Computed values

GGA-PBEsol gives MnFe₂Pt₃ [No. 10] a mean density of states in a window of roughly ±0.2 eV centred on EF of 0.670 states/eV per atom, a spin polarisation in the vicinity of the Fermi level of -21.51 % and a maximum atom-resolved spin moment of 3.606 Bohr magnetons.

GGA-PBEsol gives GeSi₂N₄ [No. 11] (under biaxial strain of +1% in the (010) plane) a directionally averaged hole effective mass (harmonic mean) of 1.208 m_e.

r2SCAN meta-GGA predicts that LiRhSc₂ [No. 225] has a bulk elastic modulus of 90 GPa.

DFT-LDA gives tetratin triphosphide (Sn₄P₃) [No. 166] a V/N of 22.1 Å3/atom.

DFT-LDA gives GaB5N3P3 [P3m1] a V/N of 9.5 Å3/atom.

GGA-PBE gives wurtzite MgTe [P63mc] (-1% biaxial strain in the (0001) plane) an ε⊥ (normal to the (0001) plane) of 0.827 %.

Experiment gives BaTiO3 (Pm-3m) a volume of 12.86 Å³/atom (diffraction). optB88-vdW gives cubic perovskite barium titanate a V/N of 12.9 Å3/atom.

GGA-PBE gives In₂Ga₃TlSb₆ [No. 25] a V/N of 34.0 Å3/atom.

GGA-PBE predicts that NaInO [No. 216] (remark: doubtful) has a mean density of states in a window of roughly ±0.2 eV centred on EF of 0.109 states/eV per atom.

RPBE gives Na₃Li₃As₂ [No. 156] a directionally averaged hole effective mass (harmonic mean) of 0.284 m_e.

GGA-PBEsol predicts that Mg2InAl3O8 [Cm] (-0.8% biaxial strain in the (100) plane) has an electron effective mass of 0.33 m_e.

GGA-PBE gives ScHfCu₂ [No. 123] (ε_[100] = -0.5%, uniaxial) a mean density of states in a window of roughly ±0.2 eV centred on EF of 1.141 states/eV per atom, an energy difference ΔE with respect to the unstrained lattice of 0.037 meV atom⁻¹ and an applied uniaxial stress (σ > 0 for tension) of -0.241 GPa.